Crystal & Symmetry & Theory & Remark & Result & lab value \\
\hline
Ti2MnPtC & P4/mmm & DFT (r2SCAN) & - & Neel temperature 470 K; Curie Weiss temperature 299 K & - \\
Bi$_2$Mn$_2$Ba & #139 & DFT (r2SCAN) & - & Neel temperature 298 K; mean field temperature 665 K; magnon bandwidth 74 meV; slowest magnon speed 20 km/s & Néel temperature = 387.2 K (by neutron diffraction, on a single crystal), highest magnon energy = 55 meV (at 4 K, by inelastic neutron scattering, on coaligned single crystals) \\
InMn$_2$Na$_3$S$_6$ & #2 & DFT (r2SCAN) & - & Neel temperature 40 K; mean field temperature 106 K; magnon bandwidth 13 meV; fastest magnon speed 5.8 km/s; slowest magnon speed 1.1 km/s & - \\
Rh$_2$EuSi$_2$ & #139 & r2SCAN+U & - & Neel temperature 22 K; mean field temperature 29 K; Curie Weiss temperature 7.6 K; magnon bandwidth 3.8 meV & Néel temperature = 25 K (Mössbauer), Curie-Weiss temperature = 22 K \\
VSbSe & #12 & DFT (r2SCAN) & - & Neel temperature 192 K; mean field temperature 394 K; Curie Weiss temperature 143 K; fastest magnon speed 40 km/s & - \\
Cu$_2$YKO$_4$ & #123 & DFT (r2SCAN) & - & Neel temperature 214 K; slowest magnon speed 17 km/s & - \\
MnPSe3 & C2/m & DFT (r2SCAN) & - & Neel temperature 89 K; mean field temperature 151 K; Curie Weiss temperature -181 K; magnon bandwidth 16 meV; fastest magnon speed 9.5 km/s; slowest magnon speed 1.0 km/s & MnPSe3 (R-3): Néel temperature = 74 K (by neutron scattering), Curie-Weiss temperature = -201 K, highest magnon energy = 8.5 meV (at 15 K, by inelastic neutron scattering, on a powder) \\
FeAgGe$_2$O$_6$ & #15 & DFT (r2SCAN) & - & Neel temperature 38 K; mean field temperature 109 K; Curie Weiss temperature -152 K; magnon bandwidth 14 meV; fastest magnon speed 5.6 km/s; slowest magnon speed 1.1 km/s & - \\
PdMgF$_4$ & #65 & DFT (r2SCAN) & - & Neel temperature 18 K & - \\
MnNiAs4 & P2/m & DFT (r2SCAN) & - & Neel temperature 276 K; mean field temperature 348 K; Curie Weiss temperature 38 K; magnon bandwidth 97 meV; fastest magnon speed 26 km/s; slowest magnon speed 19 km/s & - \\
PaNiBa$_2$S$_5$ & #36 & DFT (r2SCAN) & - & Neel temperature 28 K & - \\
RuNiCr$_2$ & #139 & DFT (r2SCAN) & With all its spins parallel, the crystal lies 158 meV per spin above this order in r2SCAN, which is far less than in the model. So its spins don't follow the model, and none of these values can be relied on & Neel temperature 987 K & - \\